DFT results

At the DFT-PBEsol level, EuMnO3 (space group Pnma) shows a G (polycrystalline average) of 75.6 GPa, a polycrystalline Young's modulus E of 197 GPa, an aggregate Poisson's ratio of 0.302, an elastic stiffness constant C11 of 240 GPa, an elastic stiffness constant C12 of 102 GPa and an elastic stiffness constant C13 of 121 GPa.
At the MS2 level, rock salt zirconium carbide shows a V/N of 12.9 Å³/atom. Experiment gives ZrC (Fm-3m) a volume of 12.98 Å³/atom (298 K, diffraction).
According to RPBE, rock-salt LaSe (space group Fm-3m) has a V/N of 29.2 Å³/atom. As measured, LaSe (Fm-3m) has a volume of 27.65 Å³/atom (diffraction).
According to HSEsol, Ni3TeO6 (nickel orthotellurate) (space group #146) (remark: in its own antiferromagnetic order) has a total magnetic moment per atom of 0.00 μB/atom.
According to DFT (LDA), LiCrGe2O6 (space group #14) has a computed lowest direct bandgap of 1.61 eV.
According to vdW-DF-cx, Tl2CeP2S7 (space group #14) has a formation energy per atom of -0.75 eV/atom.
According to optB88-vdW, Cu3Mg(OH)6Cl2 (space group #164) has a formation energy per atom of -1.16 eV/atom.
According to AFQMC, under hydrostatic pressure, rock salt strontium telluride (r2SCAN+rVV10 optimized structure) (remark: in a supercell of 8 atoms, carried to the infinite crystal by the RPA) has a bulk modulus of 38 GPa. Measurements on SrTe (Fm-3m) find a bulk modulus of 40 GPa.